formula  symmetry  case  experimental value  theory  remark  phonon-limited resistivity at 300 K [μΩ cm]
orthorhombic Zr₂PtPd  Cmmm  in the Ti₂PtPd lattice  -  r2SCAN meta-GGA  -  10.9
fluorite-type cobalt disilicide  Fm3̄m  +2% equibiaxial strain in (111)  unstrained CoSi2 (fluorite, Fm-3m): resistivity = 15 μΩ cm (298 K, approximate)  DFT (PBEsol)  -  10.5
trigonal ZrNiAgAl  P3̄m1  -  -  r2SCAN meta-GGA  -  35.6
cubic Zr₂MoRu  Fm3̄m  -  -  r2SCAN meta-GGA  -  12.6
tetragonal Mg₂Sc₂Cu₃Zn  P4̄m2  in the Mg₂Sc₂Au₃Zn lattice  -  r2SCAN meta-GGA  -  24.5
orthorhombic TaZrWSi₆  Fmm2  -  -  r2SCAN meta-GGA  -  23.8
MnP-type tungsten phosphide  Pnma  +2% uniaxial deformation along [100], cell otherwise fixed  unstrained WP (orthorhombic MnP-type (B31), Pnma): resistivity = 40 μΩ cm (single crystal, 295 K, four-probe resistivity)  r2SCAN meta-GGA  -  44.5
tetragonal ScY₃Ag₂  P4/mmm  -  -  r2SCAN meta-GGA  -  54.8
Ni5GeSn  P4/mmm  -  -  r2SCAN meta-GGA  -  23.7
hexagonal ZrNiSi  P6₃mc  -  -  DFT (PBEsol)  doubtful  44.4
rhombohedral Ta₂CoAl₃  R3̄m  at p = 2.5 GPa  -  DFT (PBEsol)  -  34.9
trigonal Y₃PSe₂  P3̄m1  -  -  r2SCAN meta-GGA  -  25.3